MnP-type PdGe (Pnma), at 2.5 GPa by r2SCAN → atomic volume 15.9 Å³ per atom; vs measured: PdGe (Pnma) at ambient pressure: volume = 15.75 Å³/atom (diffraction)
SrPdSb (P63/mmc) by r2SCAN → ΔHf -1.01 eV/atom
AuPF6 (Fm-3m) by r2SCAN → calculated bandgap 1.76 eV
VNi₈ (I4/mmm, No. 139) by LDA → calculated bandgap 0.00 eV
SrMgSn2Se4 (Imma), Imma order with 46% unlike pairs by HSE06 (remark: doubtful: it includes the strain energy of another functional's geometry) → relative energy E_rel (reference: P2/m ordering) 0.199 meV/atom
SrGa₂P₂ (P6₃/mmc, No. 194) by PBEsol+D3 (remark: doubtful: the gap is so narrow that the bands may be crossed or inverted) → calculated bandgap 0.05 eV
CdSnMg₂O₄ (Pmm2, No. 25) by MACE-MPA-0 (machine-learned potential) → atomic volume 17.9 Å³ per atom
In2PAs (P3m1) by r2SCAN → Voigt–Reuss–Hill shear modulus 31.21 GPa, polycrystalline Young's modulus (Hill) 80.25 GPa, second-order elastic constant C11 107.8 GPa, second-order elastic constant C12 45.35 GPa, second-order elastic constant C13 32.58 GPa